Simulation summary

C<sub>5</sub>Si<sub>3</sub>Ta<sub>2</sub> [I-4m2] was studied in DFT-LDA (remark: doubtful: it includes the strain energy of another functional's geometry), where its ΔE<sub>f</sub> equals 0.14 eV atom⁻¹.
Within DFT (PBEsol), C<sub>3</sub>N<sub>3</sub>Nb<sub>2</sub>Zr<sub>4</sub> [Pm] is found to have a ΔE<sub>f</sub> of -1.36 eV atom⁻¹.
Within MACE-MPA-0+D3(BJ) (machine-learned potential), O<sub>4</sub>TiZr [P2<sub>1</sub>] is found to have a ΔE<sub>f</sub> of -3.35 eV atom⁻¹. Measurements on O4TiZr (Pbcn) find a formation enthalpy of -2024.1 kJ/mol (298 K).
Within PET-OMat-S (machine-learned potential), a sheet of alpha-GeSe [Pnma] (1 layer) (remark: doubtful: it includes the strain energy of another functional's geometry) is found to have a ΔE<sub>f</sub> of -0.21 eV atom⁻¹.
Within SevenNet-0 (machine-learned potential), monoclinic AlGaO<sub>3</sub> is found to have a ΔE<sub>f</sub> of -2.45 eV atom⁻¹.
Within BLYP, C40 NbSi2 [P6222] (remark: doubtful: it includes the strain energy of another functional's geometry) is found to have a ΔE<sub>f</sub> of -0.20 eV atom⁻¹. In experiments on it, the formation enthalpy is -138.1 kJ/mol, or -0.4771 eV/atom (hexagonal, 298 K).
rock-salt SbY was studied in DFT (PBE) (remark: doubtful: it includes the strain energy of another functional's geometry), where its ΔE<sub>f</sub> equals -1.18 eV atom⁻¹. As measured, SbY (Fm-3m) has a formation enthalpy of -249.3 kJ/mol (powder, high-temperature direct synthesis calorimetry).
Within MACE-MPA-0 (machine-learned potential), TaW3Ge4Si4 [Cm] is found to have a ΔE<sub>f</sub> of -0.17 eV atom⁻¹.
HfO<sub>8</sub>Si<sub>2</sub>Sn [P1] was studied in MS2 (remark: doubtful: it includes the strain energy of another functional's geometry), where its ΔE<sub>f</sub> equals -2.61 eV atom⁻¹.
Within DFT (PBEsol), Ag<sub>3</sub>AsCa<sub>3</sub>P<sub>2</sub> [P-62c] is found to have a ΔE<sub>f</sub> of -0.81 eV atom⁻¹.
AlInSe<sub>3</sub> [R32] was studied in DFT-LDA, where its ΔE<sub>f</sub> equals -0.64 eV atom⁻¹.
Within revPBE+D3, Ga<sub>4</sub>SSe<sub>2</sub>Te [P3m1] (remark: doubtful: it includes the strain energy of another functional's geometry) is found to have a ΔE<sub>f</sub> of -0.58 eV atom⁻¹.
AlN<sub>2</sub>Sc [I4<sub>1</sub>/amd] was studied in RPBE (remark: doubtful: it includes the strain energy of another functional's geometry), where its ΔE<sub>f</sub> equals -1.25 eV atom⁻¹.
LaYCl6 [P-6] was studied in r2SCAN meta-GGA, where its ΔE<sub>f</sub> equals -2.68 eV atom⁻¹.
Within DFT (PBEsol), TaNbN2 [Pmm2] is found to have a ΔE<sub>f</sub> of -1.37 eV atom⁻¹.
GePt<sub>2</sub>Si [Pmn2<sub>1</sub>] was studied in DFT (PBEsol), where its ΔE<sub>f</sub> equals -0.61 eV atom⁻¹.